Computed values

## rock-salt InN (Fm-3m), -0.8% biaxial strain in the (110) plane
SOGGA results
elastic strain energy: 2.001 meV atom⁻¹
average in-plane stress (tensile positive): -3.046 GPa

## CuAlSe2 (P42/m)
DFT-HSE06 results
theoretical min. direct gap: 4.096 eV
experiment: CuAlSe2 (I-42d): band gap = 2.65 eV

## Mo₃Sb₂Ti₃ (R32)
r2SCAN+SOC results
formation energy: -0.4 eV per atom

## Fe₆InPb₅ (Imm2)
PET-OMat-S (machine-learned potential) results
aggregate shear-wave velocity V_S: 1.623 km/s
Θ_D (elastic): 199.9 K

## BaLa2O3 (P-3m1)
AM05 results
remark: without LO-TO splitting
highest optical phonon frequency at Γ: 333 cm⁻¹

## GeMg₂SiSr₂ (Pmc2₁)
DFT-r2SCAN results
formation energy: -0.5 eV per atom

## Ga₂GeMgN₄ (I4̄2m)
DFT-PBEsol results
effective mass of electrons: 0.19 m₀

## F₆LuRh (R3̄)
B3LYP+SOC results
theoretical bandgap energy: 4.5 eV

## Cs2AgBiBr6 (Fm-3m), +1% biaxial strain in the (001) plane
DFT-r2SCAN results
elastic strain energy: 0.867 meV atom⁻¹
average in-plane stress (tensile positive): 0.407 GPa

## CoO₂Pb₂Se₂Zn (P3m1)
HISS results
remark: not the ground state
elastic modulus C33: 91.72 GPa
elastic modulus C44: 26.78 GPa
maximum local spin moment: 2.523 μB
Poisson's ratio (Voigt–Reuss–Hill average): 0.332
isotropic aggregate V_P: 3.724 km/s
aggregate shear-wave velocity V_S: 1.867 km/s

## AgOY (P4/nmm), on the lattice of LaAgO
BLYP results
theoretical bandgap energy: 0.0 eV

## AgNb₂ (I4/mcm)
r2SCAN+D3(BJ)-ATM results
volume per atom: 18 Å³ per atom

## ZrCdZn2 (F-43m)
DFT-r2SCAN results
calculated density: 7.811 g/cm³
nearest-neighbor distance averaged over all atoms: 2.847 Å
lattice parameter a: 6.576 Å
⟨d_NN⟩ (Cd site, 8-fold coordination): 2.847 Å

## PtTeCl2 (P21/m)
SCAN+rVV10 results
hole eff. mass (directional harmonic avg.): 0.993 m₀

## AgCu₂Zn (P4/mmm)
DFT (LDA) results
remark: doubtful
mean Fermi velocity ⟨v_F⟩: 10.57 10⁵ m/s

## Sc2Ni2Te (P-6m2), on the lattice of Y2Ni2Te
DFT-r2SCAN results
magnetic moment: 0.2 μB per atom

## CdF₆Tl₂Zn (P4/mmm)
r2SCAN+SOC results
formation energy: -2.3 eV per atom

## rock-salt MgSe, -0.75% uniaxial strain along [111]
SCAN+rVV10 results
elastic strain energy: 0.451 meV atom⁻¹
uniaxial tensile stress (negative in compression): -0.898 GPa

## Au₃BaSi (I4mm)
OFR2 results
formation energy: -0.6 eV per atom

## CdHg₂Te₅Zn₂ (I4̄m2)
DSH results
theoretical min. direct gap: 1.191 eV

## AlMgPt₆ (P4/mmm)
MS2 results
density of electronic states g(E) within roughly 0.2 eV on either side of the Fermi level: 0.647 states/eV per atom

## Pt₅Ta (C2/m)
DFT-r2SCAN results
frequency of the lowest Γ-point optical mode (negative values denote imaginary frequencies): 98.07 cm⁻¹

## Br₅ClNa₂V₂ (Amm2)
PBEsol+DMFT results
remark: not the ground state
long-time d-shell moment in the paramagnet (maximum over sites): 2.964 μB
largest instantaneous d-shell magnetic moment: 3.048 μB

## S₃SeSnV (P3m1)
MS-PBEl results
magnetic moment: 0.2 μB per atom

## BiS₂Sb₃Te₄ (Pm)
DFT (LDA) results
volume per atom: 29 Å³ per atom

## S₅SeSn₃ (R3)
optPBE-vdW results
volume per atom: 25 Å³ per atom

## Ge₃Nb₄Ni₄Si (I4mm)
DFT-HSE06 results
theoretical bandgap energy: 0.0 eV

## Ca₄Zn (I4/mmm)
BLYP results
density of electronic states g(E) within roughly 0.4 eV on either side of the Fermi level: 1.070 states/eV per atom

## GeHf (Cmcm)
DFT-PBEsol results
remark: doubtful
mean Fermi velocity ⟨v_F⟩: 4.708 10⁵ m/s

## Al₂LiO₆Ta (Pnnm)
MACE-MPA-0 (machine-learned potential) results
volume per atom: 10 Å³ per atom

## BrH₄ILi₂O₂ (Pmm2), +0.5% uniaxial strain along [001]
DFT-PBEsol results
volume per atom: 14 Å³ per atom

## CdGa2Te4 (R-3m)
DFT (LDA) results
formation energy: -0.2 eV per atom